1. Ga2GeSiO7 in Cm: DFT-PBEsol calculated band-gap energy 2.3 eV
2. InGaAl2P4 in Cm, -4.5% (001) biaxial strain: DFT-PBEsol calculated band-gap energy 0.8 eV
3. TlIn2P3 in P3m1: PBE0 calculated band-gap energy 1.2 eV
4. Ba2LaTaO6 in R-3, +1% (0001) biaxial strain: DFT-PBE calculated band-gap energy 3.6 eV
5. GeZrO4 in P-4m2: GW (G0W0 from LDA) calculated band-gap energy 2.0 eV
6. MgCdZn4O6 in P3m1: DFT-PBE calculated band-gap energy 0.4 eV
7. CsCu2Cl3 in Cmcm: DFT-r2SCAN calculated band-gap energy 2.3 eV [experiment: CsCu2Cl3 (Cmcm): optical gap = 4.33 eV (film, 90 K, optical absorption)]
8. InSrN in P42/mmc, keeping the LiSrN lattice: DFT-PBE calculated band-gap energy 0.0 eV
9. beta-GeBr4, +1.5% (001) biaxial strain: HSE06@PBE calculated band-gap energy 4.2 eV
10. TeMoO6 in P21/m, on the lattice of WMoO6: DFT-HSE06 calculated band-gap energy 0.0 eV
11. Ti4GaC2Bi in P-6m2, +1.5% uniaxial strain along [0001], other dimensions held: DFT-PBE calculated band-gap energy 0.0 eV
12. SrPbTi2O6 in Pmm2: DFT-HSE06 calculated band-gap energy 3.8 eV [experiment: Pb0.5Sr0.5TiO3 (alloy): optical gap = 3.55 eV (film)]
13. LiGaSTe in R3m: HSE06@PBE calculated band-gap energy 2.2 eV
14. CoPd2NiGe4 in Pm, -0.75% uniaxial strain along [001]: AM05 calculated band-gap energy 0.0 eV
15. Cu2InAlO4 in P-3m1, keeping the Cu2GaAlO4 lattice: DFT-PBE calculated band-gap energy 0.8 eV
16. WMoS4 in P-6m2: rev-vdW-DF2 calculated band-gap energy 0.9 eV [experiment: WMoS4 (alloy, P63/mmc): band gap = 1.4 eV (photoluminescence at ambient conditions)]